formula; space group; case; theory; remark; energy of formation [eV/atom]; experiment
Zn2PBr; P3m1; -; DFT-LDA; -; -0.45; -
TiSe2; -; atomically thin sheet; PET-OMat-S (machine-learned potential); doubtful: it includes the strain energy of another functional's geometry; -1.11; -
ordered W0.5Mo0.5Ru3; P-6m2; -; SevenNet-0 (machine-learned potential); -; -0.14; -
ZrNbN2; C2/m; -; AM05; -; -1.73; -
BaNi2AsP; Cmmm; superlattice with a 1 + 1 repeat; WC; doubtful: it includes the strain energy of another functional's geometry; -0.75; -
TaTiNb2Re4; P21/m; 2 + 2 superlattice; DFT (PBEsol); -; -0.22; -
TiAl3-type NbGa3; -; -; PET-OMat-S (machine-learned potential); -; -0.29; -
CoPt; P4/nmm; superlattice with a 4 + 4 repeat; PET-OMat-S (machine-learned potential); -; 0.00; CoPt (P4/mmm): formation enthalpy = -25 kJ/mol (thermochemical compilation)
Mg3Zn3SSe5; Cm; superlattice with a 2 + 2 repeat; DFT-LDA; doubtful: it includes the strain energy of another functional's geometry; -0.94; -
Bi2Te3; -; atomically thin sheet; r2SCAN+rVV10; -; -0.21; -
In2Al2As2BiSb; Pmm2; superlattice with a 2 + 2 repeat; BLYP+D3(BJ); -; -0.20; -
rutile VO2; -; -; DFT-LDA; doubtful: it includes the strain energy of another functional's geometry; -2.74; formation enthalpy = -713 kJ/mol, or -2.46 eV/atom (tetragonal)
MoTaSe2S2; P-6m2; 2 + 2 superlattice; rev-vdW-DF2; doubtful: it includes the strain energy of another functional's geometry; -0.88; -
Ti2TaNbSi2Ge2; Pmm2; superlattice with a 1 + 1 repeat; r2SCAN meta-GGA; doubtful: it includes the strain energy of another functional's geometry; -0.33; -
Cd4Zn2Se3S3; Pm; superlattice with a 1 + 1 repeat; PET-OMAD-S (machine-learned potential); -; -0.62; -
M-type LuTaO4; -; -; DFT (PBE); -; -3.29; -
NaLaTiSnO6; P4mm; superlattice with a 1 + 1 repeat; DFT (PBE); doubtful: it includes the strain energy of another functional's geometry; -2.53; -
TiSiGe2; P-4m2; superlattice with a 2 + 2 repeat; DFT-LDA; doubtful: it includes the strain energy of another functional's geometry; 0.32; -
Heusler LiAg2Sn; -; -; LAK; doubtful: it includes the strain energy of another functional's geometry; -0.04; -
WGe2; I4/mmm; -; SevenNet-0 (machine-learned potential); -; -0.02; -
MnCo2Ni; P3m1; -; SevenNet-0 (machine-learned potential); -; 0.06; -
Co2Cu2AlGaAs2; P21; 2 + 2 superlattice; DFT (PBE); -; -0.14; -
CuRuRhNiAl4; Pmm2; 1 + 1 superlattice; SCAN; doubtful: it includes the strain energy of another functional's geometry; -0.84; -
HfTiSiGe; Pmmm; superlattice with a 1 + 1 repeat; PET-MAD-S 1.6 (machine-learned potential); -; -0.45; -
CdHgZn2Se4; P3m1; superlattice with a 1 + 1 repeat; DFT (PBE); -; -0.53; -
Mo2S2TeSe; R3m; superlattice with a 2 + 2 repeat; PBE+D3(BJ); -; -0.71; -
Al3Ga3P2As2Sb2; Pc; 2 + 2 superlattice; PET-MAD-S 1.6 (machine-learned potential); -; -0.43; -
HfSTe; -; sheet; SCAN; doubtful: it includes the strain energy of another functional's geometry; -1.31; -
SrSO3; P2_1/m; -; MACE-MPA-0 (machine-learned potential); -; -2.33; SrSO3 (phase not stated): formation enthalpy = -1177 kJ/mol, or -2.44 eV/atom (298 K)
HfZr2MoC2N2; Pm; superlattice with a 2 + 2 repeat; DFT (PBEsol); -; -0.78; -
KLaBi; Imm2; -; DFT (PBE); doubtful: it includes the strain energy of another functional's geometry; -0.40; -
MoTeSe; R3m; -; DFT-LDA; doubtful: it includes the strain energy of another functional's geometry; -0.47; -